PbSn2As3 in C2/m by hybrid DFT (HSE06) -> computed band gap 0.0 eV
BaTeO3 in R3c by hybrid DFT (HSE06) -> computed band gap 4.4 eV; vs expt.: BaTeO3 (P21/m): band gap 3.7 eV (powder, diffuse reflectance)
xenotime yttrium(III) phosphate in I4₁/amd, #141 by hybrid DFT (HSE06) -> computed band gap 7.8 eV; vs expt.: optical gap 8.55 eV (powder, 7 K, exciton peak in VUV luminescence excitation spectrum)
In1 O4 Rb2 Sc1 in R3̄m, #166 by hybrid DFT (HSE06) -> computed band gap 4.2 eV
thallium tetrafluoroaluminate in C2/c, #15 by DD-r²SCANH with spin-orbit coupling -> computed band gap 7.0 eV
B1 I1 O3 Pb2 in P321, #150 by hybrid DFT (HSE06) -> computed band gap 3.9 eV
LuIr2BeB in P4/nmm by DFT (r2SCAN) -> computed band gap 0.0 eV
half-Heusler TiPtSn by hybrid DFT (HSE06) -> computed band gap 1.3 eV
Ga1 I1 O3 Ti1 in R3̄, #148 by DFT (r2SCAN) -> computed band gap 1.6 eV
F1 O6 S1 Tc1 in P2₁/c, #14 by hybrid DFT (HSE06) -> computed band gap 4.4 eV
Cl3 Sn1 in R3, #146 by hybrid DFT (HSE06) -> computed band gap 3.1 eV
Au1 Cs3 Te2 in R3̄c, #167 by DD-r²SCANH with spin-orbit coupling -> computed band gap 3.5 eV
BaZrP2 in R-3m by hybrid DFT (HSE06) -> computed band gap 0.0 eV
fluorite-type strontium dichloride by hybrid DFT (HSE06) -> computed band gap 6.7 eV; vs expt.: band gap 7.5 eV
Na6H(CN2)2F in P-3m1 by hybrid DFT (HSE06) -> computed band gap 4.6 eV
Cl9 P1 Se1 in P4/nmm, #129 by hybrid DFT (HSE06) -> computed band gap 1.5 eV
Au2 Bi4 O9 in P4̄2₁c, #114 by hybrid DFT (HSE06) -> computed band gap 2.1 eV
CaMg2Sb2 in P-3m1 by GW (G0W0@r²SCAN) -> computed band gap 1.9 eV
Ca5 F22 Zr3 in P2₁2₁2, #18 by hybrid DFT (HSE06) -> computed band gap 7.8 eV
TlSbSe2 in R-3m by hybrid DFT (HSE06) -> computed band gap 0.1 eV; vs expt.: TlSbSe2 (monoclinic, P21): band gap 0.82 eV (single crystal)
sodium lutetium germanate in Pnma, #62 by DFT (r2SCAN) -> computed band gap 4.2 eV
SrGa2O4 in Fd-3m by hybrid DFT (HSE06) -> computed band gap 3.8 eV; vs expt.: SrGa2O4 (phase not stated): optical gap 4.7 eV (optical absorption)
iridium diarsenide in Pa3̄, #205 by DFT (r2SCAN) -> computed band gap 0.0 eV; vs expt.: IrAs2 (arsenopyrite type, P21/c): optical gap 1.0 eV (powder, 298 K, approximate value, diffuse reflectance)
F3 N1 Rb1 V1 in P4mm, #99 by hybrid DFT (HSE06) -> computed band gap 3.0 eV